Calculated properties

ScInAlN3 in P3m1 by DFT (PBE) → bulk modulus K 195 GPa
cesium auride (CsAu) in Pm-3m, -1% biaxial strain in the (001) plane by hybrid DFT (HSE06) → calculated band-gap energy 0.98 eV; vs experiment: unstrained CsAu (Pm-3m): optical gap 2.6 eV (optical absorption)
LuZnSn in F-43m, on the lattice of LuAuSn by DFT (PBEsol) (remark: without LO-TO splitting) → highest phonon wavenumber at q = 0 (without LO–TO splitting) 163 cm^-1
SrPd2Ge2 in I4/mmm by RPBE → density of states within about 0.2 eV of the Fermi energy 0.545 states/eV per atom
body-centered cubic strontium by DFT (PBEsol) → intrinsic resistivity at 300 K 20.8 μΩ-cm; vs experiment: Sr (Fm-3m): resistivity 13 μΩ cm
wurtzite aluminum nitride, +1.5% uniaxial strain along [11-20] by HSE06@PBE → calculated minimum direct energy gap 5.409 eV; vs experiment: unstrained AlN (adamantine, P63mc): band gap 6.2 eV (300 K)
vacancy-ordered double perovskite rubidium hexabromopalladate in Fm-3m by DFT (r2SCAN) → cell volume per atom 31.9 A^3/atom; vs experiment: volume 27.94 Å³/atom (diffraction)
AlCu in P63/mmc by DFT (PBEsol) → θD^el 431.2 K
ZrCu in P4/nmm by rVV10 → ΔEf -0.15 eV per atom
B2 ScCd in Pm-3m by DFT (PBEsol) → electron-phonon coupling parameter 0.258, electronic mean free path at T = 300 K 5.370 nm
A7 antimony by DFT (PBEsol) → C44 41.08 GPa, VRH Poisson's ratio 0.236, longitudinal sound velocity vl (polycrystalline) 3.493 km/s, transverse acoustic velocity vT in polycrystalline form 2.054 km/s, θD^el 218.6 K; vs experiment: C44 39.5 GPa (single crystal, 298 K), Poisson's ratio 0.33 (rhombohedral, polycrystal, derived from measured elastic moduli), longitudinal speed of sound 3.4 km/s, transverse speed of sound 1.73 km/s (293 K), Debye temperature 200 K (0 to 300 K, approximate value)
LuBSe3 in R-3c by DFT-LDA → hole effective mass (harmonic mean over directions) 0.427 mₑ, GH 25.80 GPa, E_Hill 68.46 GPa, C11 120.7 GPa, C12 60.81 GPa
KSnP in P63mc, on the lattice of KSnAs by rev-vdW-DF2 (remark: without LO-TO splitting) → highest phonon wavenumber at q = 0 (without LO–TO splitting) 278 cm^-1
TaIrCo2 in P4/mmm by PET-OMAD-S (machine-learned potential) → cell volume per atom 12.7 A^3/atom
TaMo in Pm-3m by optB88-vdW → ΔEf -0.20 eV per atom
ordered Mg0.5Zn0.5Se in P3m1, +2% biaxial strain in the (0001) plane by PBEsol+D3 → me* 0.13 mₑ
Al2PAs in P-4m2, +2% biaxial strain in the (001) plane by DFT (PBE) → hole effective mass (harmonic mean over directions) 0.268 mₑ, total energy per atom referenced to zero strain 6.328 meV/atom, mean in-plane stress σ∥ (positive = tensile) 2.235 GPa
Ba3ZnCd2 in P-3m1 by DFT (PBEsol) → bulk modulus K 24 GPa
AlBNAs in R3m, at 4 GPa by DFT (PBEsol) → lowest zone-center optical phonon frequency (negative if imaginary) 148.6 cm^-1
In2AlP2Sb in I-4m2 by DFT (r2SCAN) → ΔEf -0.36 eV per atom
InGa2AlP4 in P-42m by DFT (PBEsol) → density 3.925 g/cm³, mean nearest-neighbour (NN) spacing 2.390 angstrom, lattice parameter a 5.546 angstrom, c lattice constant 5.572 angstrom, mean bond length between the P site and its 4 nearest neighbours 2.407 angstrom
cubic Laves phase ZrV2 by PET-MAD-S 1.6 (machine-learned potential) → longitudinal sound velocity vl (polycrystalline) 4.791 km/s, transverse acoustic velocity vT in polycrystalline form 2.163 km/s, θD^el 283.9 K; vs experiment: Debye temperature 219 K (Laves phase, calorimetric)
NbCo2Cu in P4/mmm by DFT (PBEsol) → direction-averaged resistivity scaling figure of merit (ρ0λ) 19.60 10⁻¹⁶ Ω m², ρ0λ within the basal plane 19.88 10⁻¹⁶ Ω m², ρλ along the c-axis 19.06 10⁻¹⁶ Ω m², VRH Poisson's ratio 0.364
InBN2 in P-4m2 by DFT (PBE) → hole effective mass (harmonic mean over directions) 0.311 mₑ